Computed values

At the r2SCAN meta-GGA level, Ga₃U (P4/mmm) (remark: not the ground state) shows an atomic volume of 20 Å³/atom. Measurements on Ga3U (Pm-3m) find a volume of 19.16 Å³/atom (diffraction).
According to optB88-vdW, W₃TaS₈ (Imm2) (at 3 GPa) has a near-Fermi-level density of states (DOS, window half-width ≈ 0.4 eV) of 0.247 states/eV per atom.